With r2SCAN, we obtain for HfCrCuS4 in Cm (600 K) a median speed (heat carriers along the worst direction) of 1.7 km/s and a median lifetime (heat carriers along the worst direction) of 26 ps.
With r2SCAN+SOC, we obtain for electrons in Mg3In2Se6 in R3 a Seebeck coefficient at 300 K (doping 1e+18 per cm³) of -293 μV/K, a Seebeck coefficient at 300 K (doping 1e+19 per cm³) of -121 μV/K and a Seebeck coefficient at 300 K (doping 1e+20 per cm³) of -33 μV/K.
With r2SCAN+SOC, we obtain for hole transport in Ca5Sb3F in I4/mcm (remark: The undoped crystal's own electrons and holes change the coefficient by 10 μV/K or more up to 10¹⁹ per cm³ at 900 K, and the second set's often at heavier doping and lower temperature too. Those values hang on the gap, and on giving electrons and holes the same relaxation time. r2SCAN usually makes a gap too narrow. HSE06 gives these bands a gap of 0.81 eV) a Seebeck coefficient at 300 K (doping 1e+18 per cm³) of 354 μV/K, a Seebeck coefficient at 300 K (doping 1e+19 per cm³) of 171 μV/K and a Seebeck coefficient at 300 K (doping 1e+20 per cm³) of 59 μV/K.
With r2SCAN, we obtain for L12 Ag3Mg (remark: without LO-TO splitting) a highest zone-center phonon of 218 cm-1.
Experimentally, AlMgBO4 (Pnma) has a volume of 8.66 Å³/atom (diffraction). With r2SCAN, we obtain for sinhalite (AlMgBO4) a volume of 8.7 Å³/atom.
With r2SCAN, we obtain for RhEuSr3O6 in R-3c (600 K) a lattice thermal conductivity within one 100 nm grain (a) of 1.7 W/(m K), a lattice thermal conductivity within one 100 nm grain (b) of 1.7 W/(m K) and a lattice thermal conductivity within one 100 nm grain (c) of 2.6 W/(m K).
Calculations on CsSrF3 in Pm-3m with r2SCAN (remark: without LO-TO splitting) yield a highest zone-center phonon of 355 cm-1.
Calculations on InS in P63/mmc (at 300 K) with r2SCAN+rVV10 yield a frequency below which heat is carried (50%) of 48 cm-1 and a frequency below which heat is carried (90%) of 89 cm-1.